First-principles data

When unstrained Te2V2O9 (Fdd2) is measured, the volume is 13.21 Å³/atom (diffraction). DFT-PBEsol predicts that Te2V2O9 in Fdd2 ((001) in-plane biaxial strain of -1.5%) has an average volume per atom of 12.6 Å³/atom.